Simulation summary

1. Li2MnSiO4 [Fmm2], -1% biaxial strain in the (100) plane: GGA-PBE maximum local spin moment 4.743 μB
2. RuBiCl [#156]: rev-vdW-DF2 maximum local spin moment 1.668 μB
3. O3-NaVO₂, +3% (001) biaxial strain: GGA-PBE (remark: not the ground state) maximum local spin moment 1.532 μB; vs lab value: unstrained NaVO2 (C2/m): ordered moment 0.98 μB (powder, for V)
4. Sr2HfMnO6 [I4/m]: GGA-PBEsol maximum local spin moment 2.631 μB, ΔE relative to P4/mmm -72.37 meV per atom
5. KCr₁₁O₁₇ [#160]: r²SCAN maximum local spin moment 3.380 μB
6. Sr4Pd4NiP5 [Cmcm]: GGA-PBE maximum local spin moment 0.000 μB
7. Nb₄Mo₆Mn₅ [#136]: GGA-PBE maximum local spin moment 1.060 μB
8. Mn2SnS4 [Cmmm], +2.4% biaxial strain in the (001) plane, other dimensions held: r²SCAN maximum local spin moment 4.341 μB